Computed values

RuCoNiCu (I-4m2), (100) surface, 3.6 Å film
functional: DFT-PBEsol
CBM depth below vacuum: 4.8 eV

Rh2CoNiAl4 (P4/mmm), neutral vacancy on the Al sublattice (VAl), 32-atom supercell, referenced to the pure elements
functional: DFT-r2SCAN
remark: doubtful: it includes the strain energy of another functional's geometry
defect formation enthalpy ΔH_f: 2.7 eV

Ti5Ge3 (P63/mcm), Mg substituting for Ti (8-fold site), 1 in 20
functional: DFT-PBEsol
cell parameter a: 7.500 Å
cell length c: 5.177 Å
average distance from the dopant site to its 8 nearest neighbors: 2.671 Å
volume change per atom: 0.591 %

TaMoS2Te2 (P-6m2), Ga dopant on a Mo site (GaMo), substituted fraction x = 1/4
functional: rev-vdW-DF2
energy of substitution: 3.2 eV

Cd4SSeTe2 (R3m), (11-20) surface plane, 11.0 Å thick film
functional: DFT-r2SCAN
γ_surf: 0.3 J/m2

silver thioarsenate (Pmn21)
functional: MACE-MPA-0 (machine-learned potential)
atomic volume: 23 Å3/atom
experimental value: volume 22.33 Å³/atom (diffraction)

magnesium oxide, (001) surface plane, 12.7 Å thick film
functional: HSEsol
CBM depth below vacuum: 1.4 eV
experimental value: MgO (Fm-3m): electron affinity 1 eV

Al2Cu (P-3m1)
functional: DFT-PBE
cell parameter a: 2.878 Å
cell length c: 6.202 Å

Nb2RuWO8 (P-1)
functional: DFT-PBE
atomic volume: 11 Å3/atom

tin disulfide (I41/amd)
functional: vdW-DF-cx
calculated widest band gap in the vicinity of the Fermi level: 1.117 eV
calculated energy separation between the highest filled and lowest empty states: 1.117 eV
experimental value: SnS2 (2H): band gap 2.18 eV

Cs2PbCdBrCl5 (Pmmm)
functional: SevenNet-0 (machine-learned potential)
incompressibility: 24 GPa

CaCuP (P63/mmc), (11-20) surface plane, 8.0 Å thick film
functional: DFT-PBEsol
calculated E_g: 0.8 eV
experimental value: CaCuP (hexagonal, planar Cu-P sheets, P63/mmc): band gap 0.9 eV (film, optical transmission and reflection)